* MnV5Cr2 in I4/mmm, no. 139: SevenNet-l3i5 (machine-learned potential) bulk modulus 221 GPa
* MnP-type PdSi in Pnma, at 3 GPa: PET-MAD-S 1.6 (machine-learned potential) bulk modulus 161 GPa
* Ta4ReWMnCu in Pmm2, no. 25: PET-OMat-S (machine-learned potential) bulk modulus 229 GPa
* LuAgO2 in P63/mmc: HSE bulk modulus 119 GPa
* BaLaPSe in R3m, no. 160: GGA-PBEsol bulk modulus 55 GPa
* CN in Pnnm, no. 58: HSE bulk modulus 379 GPa; vs experimental value: bulk modulus 365 GPa (single crystal, single-crystal XRD on decompression)
* CuAgAl2S2Te2 in C2, no. 5, P1 ordering, 50% unlike pairs: MACE-MPA-0 (machine-learned potential) bulk modulus 49 GPa
* Al6Pb5 in R-3c: GGA-PBEsol bulk modulus 43 GPa
* LiMgNiPb in F-43m, no. 216: MACE-MPA-0 (machine-learned potential) bulk modulus 60 GPa
* TaCu2In in P4/mmm, no. 123: PET-OMat-S (machine-learned potential) bulk modulus 119 GPa
* Cs2Na2Mg4Sb3As in I4mm, no. 107: PET-OMAD-S (machine-learned potential) bulk modulus 18 GPa
* Cs4RbKBi2 in P-62m, no. 189: MACE-MPA-0 (machine-learned potential) bulk modulus 8 GPa